DFT results

1. tetragonal K2ScCl5 (space group P4/mmm): r²SCAN+D3(BJ)-ATM+SOC (remark: doubtful) harmonic average of the effective mass of holes over crystal directions 1.426 m₀
2. tetragonal HfTaCu (space group P4/nmm): PBEsol (remark: without LO-TO splitting) maximum zone-center phonon frequency (no LO-TO splitting) 183 cm^-1
3. PbTiO3 (space group P21/m), +3% biaxial strain in the (100) plane: HSE06 theoretical band gap 4.11 eV
4. rhombohedral MgZn4Se3Te2 (space group R3m), under biaxial strain of +2% in the (0001) plane: r²SCAN (remark: without LO-TO splitting) maximum zone-center phonon frequency (no LO-TO splitting) 303 cm^-1
5. BFCl2 (space group Cmcm), at 1.5 GPa: rVV10 volume per atom 19.0 Å³/atom
6. Cr5Cu (space group Cmmm): r²SCAN DOS within ~0.2 eV of E_F 0.860 states/eV per atom
7. ScZrRu2 (space group Fm-3m): PBEsol DOS within ~0.2 eV of E_F 0.412 states/eV per atom, average Fermi velocity 6.790 10⁵ m/s, Drude plasma energy ħω_p averaged over directions 5.827 eV, ρ_0λ averaged over transport directions 10.96 10⁻¹⁶ Ω m²
8. La4PAsSb2 (space group P2/m), +1% uniaxial strain along [001]: r²SCAN lowest zone-centre optic mode frequency (negative when imaginary) 69.89 cm^-1
9. monoclinic Mg2PbHg3Se3Te3 (space group Cm): r²SCAN (remark: without LO-TO splitting) maximum zone-center phonon frequency (no LO-TO splitting) 275 cm^-1
10. V4IrAu (space group P4/mmm): HSE06 (remark: without LO-TO splitting) maximum zone-center phonon frequency (no LO-TO splitting) 303 cm^-1
11. orthorhombic PbO (space group Pnma), under biaxial strain of -2% in the (100) plane: HSE06 theoretical direct band gap 2.713 eV [experiment: unstrained PbO (P4/nmm): smallest direct gap = 2.84 eV (300 K, optical absorption)]
12. monoclinic SrLaN4 (space group C2): PBEsol lowest zone-centre optic mode frequency (negative when imaginary) 115.5 cm^-1, EPC constant λ 0.385, electron mean free path (EMFP) at room temperature 6.465 nm
13. tetragonal MgTaCo2 (space group P4/mmm): r²SCAN (remark: without LO-TO splitting) maximum zone-center phonon frequency (no LO-TO splitting) 299 cm^-1
14. orthorhombic Na2PbI4 (space group Cmmm), under biaxial strain of -2.4% in the (001) plane: r²SCAN longest Na bond length in the first coordination shell 3.229 Å, perpendicular strain ε_⊥ along the (001) normal 1.528 %
15. orthorhombic ScRhAgAu (space group Pmmm): PET-MAD-S 1.6 (machine-learned potential) bulk modulus K 134 GPa
16. tetragonal LuMnNO (space group P4/mmm): PBEsol (remark: not the ground state) net magnetization 1.12 μB/atom
17. tetragonal Ba3Lu2Se6 (space group I4/mmm): r²SCAN-L harmonic average of the effective mass of holes over crystal directions 0.604 m₀
18. rhombohedral MgInAlO4 (space group R3m): mBJ harmonic average of the effective mass of holes over crystal directions 3.032 m₀
19. InAlS3 (space group Cc): r²SCAN enthalpy of formation -1.01 eV/atom
20. trigonal Ti6N2O (space group P-31m): HSE06 DOS within ~0.2 eV of E_F 0.417 states/eV per atom
21. trigonal B4P2AsSb (space group P3m1): CAM-B3LYP theoretical direct band gap 4.965 eV
22. Y2CoRu3P4 (space group C222), -1% biaxial strain in the (001) plane: PBEsol theoretical band gap 0.00 eV
23. MgY2Ag (space group P4mm): LAK enthalpy of formation -0.07 eV/atom
24. hexagonal Nb4AlSiC2 (space group P-6m2): MACE-MPA-0 (machine-learned potential) elastic modulus C44 115.5 GPa, polycrystalline Poisson's ratio ν (Hill average) 0.282, longitudinal acoustic velocity (polycrystalline average) 6.694 km s⁻¹, polycrystalline shear wave velocity 3.690 km s⁻¹, Θ_D (elastic) 503.7 K
25. tetragonal BaPb3Sb2O (space group I4mm): LDA enthalpy of formation -0.68 eV/atom
26. Mg2Zn3S4Se (space group I-4m2): PBEsol theoretical band gap 2.30 eV
27. chalcopyrite AgGaS2 (space group I-42d), -0.75% uniaxial strain along [001]: HSE06 theoretical band gap 2.24 eV [experiment: unstrained AgGaS2 (I-42d): band gap = 2.7 eV]
28. Cr2S3Se (space group P3m1): LDA+U volume per atom 16.2 Å³/atom
29. Ba2TaVN6 (space group Amm2): HSE12s volume per atom 16.4 Å³/atom
30. rhombohedral ordered GaAs0.6Sb0.4 (space group R3m): PET-MAD-S 1.6+D3(BJ) (machine-learned potential) lowest zone-centre optic mode frequency (negative when imaginary) 38.00 cm^-1
31. rhombohedral NaZr2PTe2 (space group R-3m): r²SCAN volume per atom 24.3 Å³/atom
32. monoclinic Hg3Zn3Se2S2Te2 (space group Cm): r²SCAN+D3(BJ) harmonic average of the effective mass of holes over crystal directions 0.145 m₀, energy of mixing ΔE_mix (reference states: Hg3Zn3Se4Te2 and Hg3Zn3S4Te2, both in space group Cm) -6.916 meV atom⁻¹